First-principles data

When La5Si3 (I4/mcm, No. 140) is calculated with revPBE, the length of lattice vector a is 8.056 Å and the lattice parameter c is 14.088 Å. Experiment gives it a = 7.976, c = 14.107 Å (diffraction).

We ran PBE+D3 on molybdenum borocarbide (Cmcm, No. 63) and found that its length of lattice vector a is 3.080 Å, its lattice parameter b is 17.344 Å and its lattice parameter c is 3.045 Å.

When Al2Fe3Si3O12 (Ia-3d, No. 230) is calculated with B3LYP, the length of lattice vector a is 11.621 Å. In experiments on it, a = 11.526 Å (almandine).

When spinel cadmium chromite (Fd-3m, No. 227) is calculated with BEEF-vdW, the length of lattice vector a is 8.728 Å. As measured, it has a = 8.567 Å (spinel).

When C16 copper dialuminide is calculated with r²SCAN, the length of lattice vector a is 6.013 Å and the lattice parameter c is 4.765 Å. Experiment gives it a = 6.063, c = 4.872 Å (CuAl2 type (tI12)).

When K2NiF4-type strontium orthotitanate is calculated with r2SCAN+rVV10, the length of lattice vector a is 3.876 Å and the lattice parameter c is 12.552 Å. When it is measured, a = 3.88, c = 12.6 Å (K2NiF4 type, X-ray diffraction).

We ran rVV10 on β1-trinickel silicide and found that its length of lattice vector a is 3.524 Å. As measured, it has a = 3.504 Å.

When β-gallium nitride is calculated with RPBE, the length of lattice vector a is 4.584 Å. In the lab, it shows a = 4.5 Å (cubic).

We ran PBE+D3 on tetrahedrite Cu12Sb4S13 and found that its length of lattice vector a is 10.205 Å. As measured, it has a = 10.327 Å (tetrahedrite, 298 K, X-ray diffraction).

We ran r2SCAN+D4 on L21 SnVFe2 and found that its length of lattice vector a is 6.019 Å. In the lab, it shows a = 5.959 Å (diffraction).

When orthorhombic holmium orthoferrite is calculated with r²SCAN, the length of lattice vector a is 5.587 Å, the lattice parameter b is 7.571 Å and the lattice parameter c is 5.232 Å. In experiments on HoFeO3 (Pnma), a = 5.591, b = 7.602, c = 5.278 Å (orthorhombic perovskite, 300 K, Pnma setting, powder X-ray diffraction, on the paper's own axes).

When Y3Ga5O12 (Ia-3d) is calculated with GGA-PBEsol, the length of lattice vector a is 12.272 Å. In experiments on it, a = 12.27 Å (garnet).

When C15 Co2Zr is calculated with r2SCANh, the length of lattice vector a is 6.985 Å. When it is measured, a = 6.901 Å (MgCu2 (C15) type).

We ran DFT-LDA on CeRu4Sb12 (Im-3) and found that its length of lattice vector a is 9.189 Å. In the lab, CeRu4Sb12 (Im-3) shows a = 9.272 Å.

When Sn3Lu5 (P63/mcm, No. 193) is calculated with r²SCAN, the length of lattice vector a is 8.733 Å and the lattice parameter c is 6.380 Å.

When AlHfAu2 (Fm-3m, No. 225) is calculated with r²SCAN, the length of lattice vector a is 6.570 Å. When it is measured, a = 6.55 Å (Cu2AlMn type, from two-phase alloy of this nominal composition, X-ray powder diffraction).

When UB2 (P6/mmm) is calculated with SCAN, the length of lattice vector a is 3.032 Å and the lattice parameter c is 4.018 Å. When it is measured, a = 3.136, c = 3.988 Å (AlB2 type).

We ran vdW-DF-cx on cesium hydroxide (Cmc21, No. 36) and found that its length of lattice vector a is 4.306 Å, its lattice parameter b is 11.268 Å and its lattice parameter c is 4.407 Å.

We ran GGA-PBEsol on alpha-germanium telluride and found that its length of lattice vector a is 4.162 Å and its lattice parameter c is 10.475 Å. Measurements on it find a = 4.19, c = 10.6 Å (rhombohedrally distorted NaCl type).

We ran MS2 on Cs2AgInCl6 double perovskite (Fm-3m) and found that its length of lattice vector a is 10.516 Å. Measurements on it find a = 10.47 Å (cubic double perovskite (elpasolite), 300 K, powder XRD).

We ran MS2 on rhombohedral S (R-3) and found that its length of lattice vector a is 10.966 Å and its lattice parameter c is 4.787 Å. As measured, it has a = 10.818, c = 4.28 Å (rhombohedral S6, hexagonal axes).

We ran BEEF-vdW on yellow-phase cesium tin iodide (Pnma, No. 62) and found that its length of lattice vector a is 10.941 Å, its lattice parameter b is 4.891 Å and its lattice parameter c is 18.323 Å. In the lab, it shows a = 10.35, b = 4.763, c = 17.684 Å (300 K, diffraction, on the paper's own axes).

When HgBa2S5 (Pnma, No. 62) is calculated with rev-vdW-DF2, the length of lattice vector a is 12.183 Å, the lattice parameter b is 8.609 Å and the lattice parameter c is 8.339 Å. In the lab, it shows a = 12.19, b = 8.677, c = 8.371 Å (293 K, diffraction, on the paper's own axes).

When FeBaSi4O10 (P4/ncc, No. 130) is calculated with r2SCAN+D3 (remark: D3 may have made this false), the length of lattice vector a is 7.519 Å and the lattice parameter c is 16.100 Å. As measured, it has a = 7.52, c = 16.08 Å.